Crystal; Space group; Case; measured; Functional; Remark; Result
ordered GaAs0.8Sb0.2; I-4m2; same cell size and shape as In5As4Sb; -; GFN1-xTB (tight binding); -; minimum optical phonon frequency ω_min at the Γ point (imaginary modes negative) 39.96 cm-1
TaNbSn; I4mm; -; -; AM05; -; "density of states N(E) averaged over approximately EF ± 0.2 eV 0.485 states/eV per atom; Fermi-surface average of vF 4.533 10⁵ m/s"
NbCu; P4/mmm; same cell size and shape as NbPt; -; r2SCAN; -; calculated Eg 0.0 eV
Sr2GaNbO6; Fm-3m; -; -; r²SCAN+D3(BJ)-ATM; -; static dielectric constant κ 33
Be5Cu; F-43m; -; -; LDA; without LO-TO splitting; highest Γ-point phonon frequency 972 cm-1
RbCoF6; R-3m; on the lattice of RbIrF6; -; HSEsol; -; net spin moment 0.2 μB/atom
W2IrPt; Cmmm; -; -; vdW-DF-cx; -; calculated Eg 0.0 eV
RbAuSe2O8; P-1; -; -; r2SCAN; -; static dielectric constant κ 7
BaCaAg2P2; P-3m1; -; -; r2SCAN; -; volume 23 Å3/atom
NbZr2TiN2; Amm2; -; -; r2SCAN; -; "density of states N(E) averaged over approximately EF ± 0.2 eV 0.436 states/eV per atom; intraband plasma frequency ωp (isotropic average) 3.619 eV; bulk resistivity × MFP, directional mean 16.06 10⁻¹⁶ Ω m²"
La5LiS8; I-4; -; -; PET-OMat-S+D3(BJ) (machine-learned potential); -; minimum optical phonon frequency ω_min at the Γ point (imaginary modes negative) -25.21 cm-1
Z-phase TaCrN; P4/nmm; +1% (100) biaxial strain, out-of-plane dimension fixed; -; HISS; -; minimum optical phonon frequency ω_min at the Γ point (imaginary modes negative) 115.5 cm-1
BaTa2F6; P-31m; -; -; r2SCAN; -; CBM effective mass 0.23 mₑ
Ga4AlP2As3; R3m; +1.5% equibiaxial strain in (0001); -; HSE06; -; "unit-cell edge length a 4.016 Å; unit cell dimension c 48.16 Å; ρ 4.388 g/cm³; average nearest-neighbor distance ⟨dNN⟩ 2.419 Å; minimum distance from P to its nearest neighbors 2.370 Å; maximum first-shell bond length around phosphorus 2.431 Å"
SrPb2SnO; P4/mmm; -; -; r2SCAN; -; volume 26 Å3/atom
CaRhSi5; P4/mmm; -; -; HSE06; without LO-TO splitting; highest Γ-point phonon frequency 347 cm-1
PtGeS; Pca2_1; -; -; evGW0@PBEsol; -; calculated Eg 1.5 eV
Ga3AlAsSb3; P3m1; -1% uniaxial strain parallel to [11-20]; -; HSE06; -; volume 27 Å3/atom
Mg2LaPd2; Fmmm; -; -; PBEsol; -; volume 21 Å3/atom
HfOTe; P4/nmm; -; -; PET-OMat-S+D3(BJ) (machine-learned potential); doubtful: it relaxed to a cell whose proportions differ from the given one's by over 8%; volume 19 Å3/atom
LaSO; Cmce; -; band gap = 2.56 eV (powder, diffuse reflectance); HISS; -; calculated Eg 3.0 eV
PSe2; C2; -; -; HSE06+D3(BJ); -; calculated lowest direct band-gap energy E_dir 2.192 eV
ZrRuSe; F-43m; -; -; PBEsol; without LO-TO splitting; highest Γ-point phonon frequency 220 cm-1
Pt5Sn; P-62m; -; -; PET-OMat-S (machine-learned potential); -; minimum optical phonon frequency ω_min at the Γ point (imaginary modes negative) 29.78 cm-1
Sc4ZrRh; P4/mmm; -; -; PBEsol; -; E_f -0.3 eV/atom
B2NP; P-4m2; -3% equibiaxial strain in (110); -; RS-DDH; -; calculated lowest direct band-gap energy E_dir 1.782 eV
K2YO6I; Fm-3m; -; -; PBEsol; -; calculated Eg 2.2 eV
ordered Cd0.25Zn0.75S; P3m1; -; -; r2SCAN; -; volume 21 Å3/atom
HfMn3P2; I4mm; same cell size and shape as HfTi3P2; -; PBEsol+DMFT; -; calculated Eg 0.0 eV
Rb2NaInI3Cl; Pm; -; -; GW (G0W0@r²SCAN); -; calculated Eg 4.6 eV
Cs2MgGeTe4; I-42m; -; -; PET-OMAD-S (machine-learned potential); -; E_f -0.7 eV/atom
NbIrAgPt; Pmmm; -; -; PBEsol+SOC; -; "density of states N(E) averaged over approximately EF ± 0.2 eV 1.075 states/eV per atom; Fermi-surface average of vF 2.719 10⁵ m/s"